DFT results

cubic NaCdGa2 (Fm-3m) by PBE → density ρ 5.368 g cm⁻³, average distance from each atom to its closest neighbor 3.022 angstrom, cell length a 6.980 angstrom, mean Cd–neighbor distance (8 nearest neighbors) 3.022 angstrom, mean Ga–neighbor distance (8 nearest neighbors) 3.022 angstrom
tetragonal Fe2NiGaN (P4/mmm) by PBE (remark: doubtful) → mixing enthalpy with respect to Pm-3m Fe3GaN and Pm-3m Ni3GaN -25.37 meV atom⁻¹
monoclinic Hf2Se3S (Cm) by PBE0@PBE → calculated direct gap Eg,dir 1.819 eV [experimental value: Hf2Se3S (alloy, P-3m1): band gap 1.35 eV (300 K, optical absorption edge)]
4H-Cu (P63/mmc), (10-10) surface, 6.7 Å film by MACE-MPA-0 (machine-learned potential) → surface energy per unit area 1.29 J/m^2 [experimental value: Cu (Fm-3m): mean surface energy 1.67 J/m² (solid-vapour, used for boundary data at 1065 C)]
monoclinic Ge4SSeTe2 (Pm), substitutional chlorine impurity at the selenium site (ClSe), 1 in 4 by PBEsol → substitution energy E_sub 0.26 eV
Bi2S2Se, 2D form by HSE06 → calculated band-gap energy 1.64 eV
zincblende TaC, (110) face, 6.7 Å film by LDA (remark: doubtful: the gap is so narrow that the bands may be crossed or inverted) → calculated direct gap Eg,dir 0.136 eV
monoclinic LaYTaNbO8 (C2) by MACE-MPA-0+D3(BJ) (machine-learned potential) → Hill shear modulus 61.59 GPa, modulus of elasticity (Hill average) 161.0 GPa, maximum zone-centre phonon frequency ω_max of the modelled cell 776.5 cm^-1, mixing enthalpy with respect to C2 LaYNb2O8 and C2 LaYTa2O8 0.250 meV atom⁻¹
hexagonal CoAg (P-6m2), (11-20) face, 5.3 Å film by PBE → electron work function 4.07 eV
monoclinic Sc3GaAlN5 (Cm), neutral scandium-site vacancy (VSc) (site 3 of 3), 30-atom cell by r2SCAN → average outward breathing displacement of the defect's nearest neighbours 0.101 angstrom, maximum host-atom displacement 0.199 angstrom
rhombohedral CdAl2SO3 (R-3m) by LDA → calculated band-gap energy 1.54 eV
cubic Rb2Se by PBEsol → cell length a 7.948 angstrom, density ρ 3.306 g cm⁻³, average distance from each atom to its closest neighbor 3.442 angstrom, separation of the closest pair of atoms 3.442 angstrom [experimental value: a = 8.01 Å (quoted from the D'Ans-Lax handbook), density 3.22 g/cm³ (cubic, 298 K)]
SnBiInTe4 (R3m), sheet, 1 layer by optB86b-vdW (remark: doubtful: it includes the strain energy of another functional's geometry) → heat of formation -0.20 eV per atom
SiGe (Pmma) by HSEsol → calculated direct gap Eg,dir 1.133 eV
Cs4Hg2Te3S (Pm) by PBEsol → V/N 44.0 Å3/atom
trigonal InGaSe2 (P-3m1), 2D form, 1 layer by HSE06 → calculated band-gap energy 2.51 eV
hexagonal TiNbAlC (P-6m2), neutral carbon-site vacancy (VC), 32-atom cell by PBEsol → N(E) within ~0.4 eV of EF 0.471 states/eV per atom
trigonal In2GaSb3 (P3m1) by PBEsol → V/N 32.6 Å3/atom
monoclinic Ga4Al2Sb2PN3 (Pm) by PBEsol → N(E) within ~0.4 eV of EF 0.225 states/eV per atom
Sr2HfTiO6 (I4/m), (100) surface, 8.4 Å film by MACE-MPA-0 (machine-learned potential) → surface energy per unit area 1.07 J/m^2
Hf3C2N (I4/mmm), (001) surface, 13.7 Å film by PBEsol → calculated band-gap energy 0.00 eV
tetragonal PtCuAl4 (I422), (100) face, 12.2 Å film by PBEsol → electron work function 4.32 eV
alpha-KHF2, substitutional oxygen impurity at the fluorine site (OF), 1 in 16 by vdW-DF → total magnetization of the cell 1 μ_B, maximum site-projected spin moment 0.876 μ_B
B1 BaTe, (110) face, 4.9 Å film by HSE06 → calculated direct gap Eg,dir 3.154 eV
trigonal Sn2SiGe3 (P3m1), substitutional indium impurity at the tin site (InSn) (next to 3 Ge and 1 Si), 1 in 8 by LAK (remark: doubtful: it includes the strain energy of another functional's geometry) → substitution energy E_sub 0.22 eV
hexagonal IrPtAu2 (P-6m2), (11-20) face, 8.3 Å film by LDA → average distance from each atom to its closest neighbor 2.610 angstrom, film thickness (nucleus to nucleus) 7.063 angstrom, separation of the closest pair of atoms 2.461 angstrom
Pt, (111) film, about 12 Å thick by PBE → N(E) within ~0.2 eV of EF 2.085 states/eV per atom
α-Bi2Pd (C2/m), (010) surface, 6.5 Å film by PBE → average distance from each atom to its closest neighbor 2.825 angstrom, film thickness (nucleus to nucleus) 5.372 angstrom, separation of the closest pair of atoms 2.810 angstrom
SnGeO4 (I41md) by PBE → V/N 11.2 Å3/atom
trigonal TiMo3CN3 (P3m1), substitutional fluorine impurity at the carbon site (FC) (next to 3 Mo and 3 Ti), 16.7% F by r2SCAN → N(E) within ~0.4 eV of EF 0.424 states/eV per atom
monoclinic H4MnO2Cl2 (C2/m), substitutional chromium impurity at the manganese site (CrMn), 1 in 4 by r2SCAN (remark: not the ground state) → total magnetization of the cell 19 μ_B, maximum site-projected spin moment 4.131 μ_B
rhombohedral GaAlP2 (R3m), (11-20) face, 5.8 Å film by HSE06@PBE → EA 4.89 eV